DFT results

Q: What does CAM-B3LYP give for Cs2 I4 In1 Li1 (P2/m, no. 10)?
A: The calculated band gap is 5.89 eV.

Task: estimate the HSE result for Cl2 Cu1 Rb1 (C2/m, no. 12).
Answer: calculated band gap 4.77 eV

Task: estimate the HISS result for Ba1 Cd1 In3 (I4̄m2, no. 119) (uniaxial [100] strain of +2%).
Answer: calculated band gap 0.00 eV

Task: estimate the DD-r2SCANH result for cobalt sulfarsenide (P2₁3, no. 198).
Answer: calculated band gap 1.45 eV
In experiments on CoAsS (cobaltite, Pca21), the band gap is 0.6 eV (298 K).

Q: What does GGA-PBEsol give for Lu2AlGaN4 (C2/m) (on the lattice of Sc2AlGaN4)?
A: The calculated band gap is 0.56 eV.

Task: estimate the HSE result for Ca1 F6 Pd1 (Fm3̄m, no. 225).
Answer: calculated band gap 4.34 eV

Q: What does r²SCAN give for Au1 K1 P1 Rb1 (Ama2, no. 40)?
A: The calculated band gap is 1.17 eV.

Task: estimate the HSE result for Cu3 Mo1 (Pm3̄m, no. 221) (at the lattice parameters of MoZn₃).
Answer: calculated band gap 0.00 eV

Task: estimate the DD-RSH-CAM result for BaZrWO6 (P312).
Answer: calculated band gap 6.34 eV

Q: What does r2SCAN0 give for LuInTe2 (R3m)?
A: The calculated band gap is 1.19 eV.

Task: estimate the HSE result for wurtzite indium phosphide (P6₃mc, no. 186) (under biaxial strain of -0.8% in the (112̄0) plane).
Answer: calculated band gap 1.50 eV
When InP (P63mc) is measured, the band gap is 1.42 eV (nanostructure, 300 K, photoluminescence).

Q: What does HSEsol give for ordered W₀.₅Mo₀.₅Ge₀.₇₅Si₁.₂₅ (P4mm, no. 99)?
A: The calculated band gap is 0.00 eV.

Q: What does sX-LDA give for CdZn3S4 (Pmm2)?
A: The calculated band gap is 2.55 eV.
When Cd0.25Zn0.75S (alloy, P63mc) is measured, the band gap is 3.2 eV (film, optical absorption).

Task: estimate the HSE result for tin monoxide (P2₁3, no. 198).
Answer: calculated band gap 2.91 eV
In experiments on SnO (P4/nmm), the band gap is 0.7 eV (indirect, approximate).

Task: estimate the HSE result for Al1 In3 N3 Sb1 (P3m1, no. 156).
Answer: calculated band gap 0.00 eV

Task: estimate the mBJ result for mercury(II) cyanamide (P2₁/c, no. 14) (uniaxial [001] strain of +1.2%).
Answer: calculated band gap 3.05 eV

Task: estimate the MS2 result for SnSi7 (R3).
Answer: calculated band gap 0.00 eV

Task: estimate the optB88-vdW result for Ca2 Pd3 Si1 (R3̄m, no. 166) (under biaxial strain of +2% in the (112̄0) plane).
Answer: calculated band gap 0.00 eV

Task: estimate the vdW-DF-cx result for Al1 Pd2 Y1 (P6₃/mmc, no. 194) (sheared by +2.25% between the [112̄0] and [11̄00] axes).
Answer: calculated band gap 0.00 eV

Task: estimate the rVV10 result for As3 Sc1 Se4 Te2 (Cm, no. 8) (at the lattice parameters of ScSb₃Se₄Te₂).
Answer: calculated band gap 0.37 eV

Task: estimate the r2SCAN-L result for C1 Ga1 Nb1 Zr1 (P6₃mc, no. 186).
Answer: calculated band gap 0.00 eV

Q: What does r²SCAN give for In1 N2 Sn1 Zr4 (P6̄m2, no. 187)?
A: The calculated band gap is 0.00 eV.

Q: What does HSE give for Au1 Cl1 Cs3 I2 K1 (Pm, no. 6) (at the lattice parameters of Cs₃RbAuI₂Cl)?
A: The calculated band gap is 3.92 eV.

Q: What does r²SCAN give for Ba2Cu2Cd2S5 (C2/m) (+1% uniaxial strain along [001])?
A: The calculated band gap is 1.49 eV.
When unstrained Ba2Cu2Cd2S5 (C2/m) is measured, the band gap is 2.21 eV (UV-vis diffuse reflectance).

Q: What does DD-r2SCANH give for 3R-gallium selenide?
A: The calculated band gap is 2.23 eV.
Experiment gives GaSe (R3m) a band gap of 2.0 eV.

Task: estimate the HSE result for Al1 Hf1 Pt1 Rh1 (I4̄m2, no. 119).
Answer: calculated band gap 0.00 eV

Task: estimate the DD-r2SCANH result for Cs2 O5 S1 Se1 (P1, no. 1).
Answer: calculated band gap 7.58 eV

Q: What does BEEF-vdW give for C3 Hf4 N1 (Pm3̄m, no. 221)?
A: The calculated band gap is 0.00 eV.

Q: What does GGA-PBEsol give for RaSrSe2 (R-3m)?
A: The calculated band gap is 1.97 eV.

Q: What does LDA give for 2H-molybdenum ditelluride?
A: The calculated band gap is 0.69 eV.
In experiments on it, the band gap is 1.0 eV (2H, bulk, indirect).

Q: What does HSE give for Rb2CaThS4 (P2/m)?
A: The calculated band gap is 3.21 eV.

Q: What does PBEsol0 give for Bi1 I1 Zn1 (Cmcm, no. 63) (uniaxial [001] strain of -0.8%) (remark: doubtful)?
A: The calculated band gap is 1.15 eV.